## GeSiO4 (Cmmm), +2% biaxial strain in the (001) plane
DFT-PBEsol results
remark: without LO-TO splitting
highest Γ-point phonon frequency: 835 cm^-1

## beta-trisilicon tetranitride, -1.6% biaxial strain in the (0001) plane
DFT-PBEsol results
remark: without LO-TO splitting
highest Γ-point phonon frequency: 1066 cm^-1
expt.: unstrained Si3N4 (beta, P63/m): highest zone-centre phonon = 1045 cm⁻¹ (ceramic, 300 K, micro-Raman)